Q: What does HSE06 give for Ga₃AlP₃Sb in Amm2, No. 38?
A: The calculated width of the largest electronic gap close to E_F is 0.846 eV and the calculated HOMO-LUMO energy gap ΔE_HL is 0.846 eV.

Q: What does optB88-vdW give for Cr substituting for Ge in thortveitite-type Sc2Ge2O7 in C2/m (1 in 6) (remark: doubtful)?
A: The calculated width of the largest electronic gap close to E_F is 1.804 eV.

Q: What does HSE06+D3(BJ) give for a P substitutional on N in AgH₄WNS₄ in I4̄, No. 82 (1 of 4 replaced)?
A: The calculated width of the largest electronic gap close to E_F is 2.500 eV and the calculated HOMO-LUMO energy gap ΔE_HL is 2.500 eV.

Q: What does HSE06+D3(BJ) give for epsilon-InSe in P-6m2?
A: The calculated width of the largest electronic gap close to E_F is 1.162 eV and the calculated HOMO-LUMO energy gap ΔE_HL is 1.162 eV.
Experimentally, it has a band gap of 1.31 eV (4 K, near-band-edge photoluminescence peak).

Q: What does HSE06 give for a Sr substitutional on K in K₂LiGaF₆ in Fm3̄m, No. 225 (1 of 6 replaced)?
A: The calculated width of the largest electronic gap close to E_F is 5.631 eV, the calculated HOMO-LUMO energy gap ΔE_HL is 1.185 eV, the net spin magnetisation per cell is 1 μ_B and the maximum local spin moment is 0.329 μ_B.

Q: What does HSE06 give for BaMgS₂O₈ in R3̄, No. 148?
A: The calculated width of the largest electronic gap close to E_F is 8.083 eV and the calculated HOMO-LUMO energy gap ΔE_HL is 8.083 eV.

Q: What does HSE06 give for a neutral Ar interstitial in Ba5SnS6 in C2/m (36-atom cell)?
A: The calculated width of the largest electronic gap close to E_F is 2.476 eV and the calculated HOMO-LUMO energy gap ΔE_HL is 2.476 eV.

Task: estimate the PBE0 result for Zr₂PtS₆ in P3̄m1, No. 164.
Answer: calculated width of the largest electronic gap close to E_F 1.881 eV and calculated HOMO-LUMO energy gap ΔE_HL 1.881 eV

Q: What does HSE06 give for a Na substitutional on Si in Si₂N₂O in Cmc2₁, No. 36 (1 of 12 replaced)?
A: The calculated width of the largest electronic gap close to E_F is 3.790 eV, the calculated HOMO-LUMO energy gap ΔE_HL is 1.278 eV, the net spin magnetisation per cell is 3 μ_B and the maximum local spin moment is 0.574 μ_B.

Task: estimate the r2SCAN result for tetragonal BaO₂ in I4/mmm, No. 139.
Answer: calculated width of the largest electronic gap close to E_F 2.691 eV and calculated HOMO-LUMO energy gap ΔE_HL 2.691 eV

Task: estimate the HSE06 result for LiAgGa₂S₄ in I4̄2m, No. 121.
Answer: calculated width of the largest electronic gap close to E_F 2.642 eV and calculated HOMO-LUMO energy gap ΔE_HL 2.642 eV

Q: What does M11 give for a neutral O vacancy (5-fold site) in Sr2ScSbO6 in C2/m (30-atom cell)?
A: The calculated width of the largest electronic gap close to E_F is 8.953 eV and the calculated HOMO-LUMO energy gap ΔE_HL is 8.953 eV.

Q: What does PBEsol give for ZrTi₂GeO₈ in Cmm2, No. 35?
A: The calculated width of the largest electronic gap close to E_F is 1.607 eV and the calculated HOMO-LUMO energy gap ΔE_HL is 1.607 eV.

Q: What does GAM give for a neutral Cl-on-Au antisite in AuOCl in R-3 (36-atom cell)?
A: The calculated width of the largest electronic gap close to E_F is 1.034 eV and the calculated HOMO-LUMO energy gap ΔE_HL is 1.034 eV.

Q: What does HSE06 give for Cs₃RbBr₄ in I4/mmm, No. 139?
A: The calculated width of the largest electronic gap close to E_F is 5.417 eV and the calculated HOMO-LUMO energy gap ΔE_HL is 5.417 eV.

Q: What does MS-B86bl give for Ba₂WO₅ in Pnma, No. 62?
A: The calculated width of the largest electronic gap close to E_F is 3.065 eV and the calculated HOMO-LUMO energy gap ΔE_HL is 3.065 eV.
Experimentally, it has a band gap of 3.9 eV (powder, UV-vis diffuse reflectance).

Q: What does DD-r2SCANH give for a Bi substitutional on S (6-fold site) in RaMg₂S₃ in Immm, No. 71 (1 of 27 replaced) (remark: doubtful)?
A: The calculated width of the largest electronic gap close to E_F is 1.723 eV.

Task: estimate the r2SCAN+D3(BJ)-ATM result for an Ag substitutional on Sn in cubic BaSnO₃ in Pm3̄m, No. 221 (1 of 7 replaced).
Answer: calculated width of the largest electronic gap close to E_F 1.056 eV and calculated HOMO-LUMO energy gap ΔE_HL 0.000 eV
Experiment gives undoped BaSnO3 (Pm-3m) a band gap of 3.0 eV.

Task: estimate the HSE06 result for K₂H₂MnOF₅ in P2₁/m, No. 11 (remark: not the ground state; doubtful).
Answer: calculated width of the largest electronic gap close to E_F 3.238 eV

Q: What does MVS give for Si substituting for Sn in Cu2ZnSnS4 in I-4 (20% Si)?
A: The calculated width of the largest electronic gap close to E_F is 1.236 eV and the calculated HOMO-LUMO energy gap ΔE_HL is 1.236 eV.

Task: estimate the PBEsol result for a Ge substitutional on As (next to 3 Al and 1 In) in In₂Al₂P₃As in R3m, No. 160 (1 of 6 replaced).
Answer: calculated width of the largest electronic gap close to E_F 0.904 eV and calculated HOMO-LUMO energy gap ΔE_HL 0.000 eV

Q: What does HSE06 give for BaTiV₂O₈ in C2/m, No. 12?
A: The calculated width of the largest electronic gap close to E_F is 3.878 eV and the calculated HOMO-LUMO energy gap ΔE_HL is 3.878 eV.

Task: estimate the HSE06+D3(BJ) result for β-V₂O₅.
Answer: calculated width of the largest electronic gap close to E_F 2.895 eV and calculated HOMO-LUMO energy gap ΔE_HL 2.895 eV
In experiments on V2O5 (Pmmn), the optical gap is 2.31 eV (powder, diffuse reflectance).

Task: estimate the DD-RSH-CAM result for a P substitutional on S in K₂MoO₃S in P1̄, No. 2 (1 of 4 replaced) (remark: doubtful).
Answer: calculated width of the largest electronic gap close to E_F 3.217 eV

Task: estimate the LDA result for a neutral Br vacancy (12-fold site) in layered antiperovskite Li7O2Br3 in I4/mmm (24-atom cell).
Answer: calculated width of the largest electronic gap close to E_F 2.551 eV and calculated HOMO-LUMO energy gap ΔE_HL 0.056 eV

Task: estimate the vdW-DF2 result for Cu substituting for Zn in SrZn2P2 in I4/mmm (1 in 10).
Answer: calculated width of the largest electronic gap close to E_F 0.232 eV and calculated HOMO-LUMO energy gap ΔE_HL 0.000 eV
In the lab, SrZn2P2 (P-3m1) shows an optical gap of 1.7 eV (an indirect gap, at an unstated temperature, from a diffuse-reflectance Tauc plot, on a powder).

Q: What does revPBE0 give for a Ge substitutional on Ga (next to 1 In and 3 Se) in In₄Ga₂TeSe₅ in P3m1, No. 156 (1 of 6 replaced) (remark: doubtful)?
A: The calculated width of the largest electronic gap close to E_F is 0.621 eV and the calculated HOMO-LUMO energy gap ΔE_HL is 0.621 eV.

Q: What does HSE06 give for a neutral In-site vacancy (site 4 of 4) in In₂PAs in P1, No. 1 (supercell size: 32 atoms)?
A: The calculated width of the largest electronic gap close to E_F is 0.761 eV and the calculated HOMO-LUMO energy gap ΔE_HL is 0.000 eV.

Q: What does HSE06 give for a N substitutional on O (site 2 of 2) in Gd₃YO₆ in R3̄, No. 148 (N doping level: 4.17%) (remark: doubtful)?
A: The calculated width of the largest electronic gap close to E_F is 2.418 eV.

Q: What does r2SCAN0 give for Hg₄SSe₃ in Pmm2, No. 25?
A: The calculated width of the largest electronic gap close to E_F is 0.821 eV and the calculated HOMO-LUMO energy gap ΔE_HL is 0.821 eV.

Q: What does r2SCAN give for Zn substituting for Ga (site 5 of 6) in Ga6AlSb7 in P1 (1 in 12)?
A: The calculated width of the largest electronic gap close to E_F is 0.680 eV and the calculated HOMO-LUMO energy gap ΔE_HL is 0.000 eV.

Task: estimate the r2SCAN result for a Sb substitutional on In in thortveitite-type In₂Si₂O₇ (1 of 10 replaced).
Answer: calculated width of the largest electronic gap close to E_F 2.470 eV and calculated HOMO-LUMO energy gap ΔE_HL 2.470 eV